Simulation summary

* Ag6InSn in Pmm2: PET-OMat-S (machine-learned potential) formation energy from the elements 0.04 eV per atom
* strontium titanium oxide (SrTiO3) in Amm2, +0.8% uniaxial strain along [100]: DFT (LDA) (remark: doubtful: the cell may not be fully relaxed) calculated lowest direct band-gap energy E_dir 2.188 eV; vs lab value: unstrained SrTiO3 (Pm-3m): smallest direct gap = 3.85 eV (spectroscopic ellipsometry at room temperature)
* MoSTe in P-3m1, +1.6% biaxial strain in the (0001) plane: PBE+D3(BJ) out-of-plane strain ε⊥ for the (0001) orientation -0.644 %
* β-tridymite silicon dioxide, +1.2% uniaxial strain along [11-20]: LAK average electron effective mass 0.60 m_e; vs lab value: SiO2 (amorphous): electron mass = 0.5 m_e (film, tunnelling effective mass, thermally grown thin oxide, Fowler-Nordheim tunnelling)
* CdZn5O6 in Cm, on the lattice of CoZn5O6: DFT-r2SCAN calculated lowest direct band-gap energy E_dir 0.940 eV
* ordered Si0.5Ge0.5 in P3m1: DFT-r2SCAN (remark: doubtful: it includes the strain energy of another functional's geometry) formation energy from the elements 0.02 eV per atom
* lanthanum orthoniobate (LaNbO4) in P2/c, on the lattice of YNbO4: DFT-PBEsol G_Hill 70.90 GPa, isotropic Young's modulus in the Voigt–Reuss–Hill (VRH) scheme 192.2 GPa, VRH Poisson's ratio 0.356, longitudinal wave velocity of the polycrystalline aggregate 6.819 km/s, vt (polycrystal) 3.227 km/s
* ordered SnS0.5Se0.5, nanosheet: LAK E_vac − E_CBM 2.82 eV
* Sr2TiZrO6 in P4/mmm, on the lattice of Ca2TiZrO6: DFT-HSE06 calculated lowest direct band-gap energy E_dir 4.082 eV
* TlSbO2 in P4mm, -0.75% biaxial strain in the (001) plane: PBE+D3(BJ) (remark: without LO-TO splitting) top zone-centre optical mode 467 cm⁻¹
* ordered Ge0.25Si0.75 in P3m1, -1.2% biaxial strain in the (0001) plane: GFN1-xTB (tight binding) calculated lowest direct band-gap energy E_dir 0.710 eV
* WV3P4 in P-3m1: PET-MAD-S 1.6 (machine-learned potential) elastic stiffness coefficient c44 196.6 GPa